Simulation summary

With r²SCANh, we obtain for CsErZnSe$_3$ in Cmcm a lattice constant a of 4.122 Å, a cell parameter along the b axis of 16.063 Å and a c-axis lattice parameter of 10.870 Å. In the lab, CsErZnSe3 (Cmcm) shows a = 4.117, b = 15.816, c = 10.857 Å (153 K, diffraction, on the paper's own axes).
Calculations on B2 LaMg in Pm-3m with r²SCANh yield a lattice constant a of 3.983 Å. In the lab, it shows a = 3.98 Å (B2).
Calculations on stephanite (Ag$_5$SbS$_4$) with HSEsol yield a calculated electronic band gap of 1.49 eV. Experiment gives it a band gap of 1.6 eV (stephanite).
Calculations on Cr$_5$Ge$_3$ in I4/mcm with PBEsol yield a net spin moment of 0.00 μB/atom.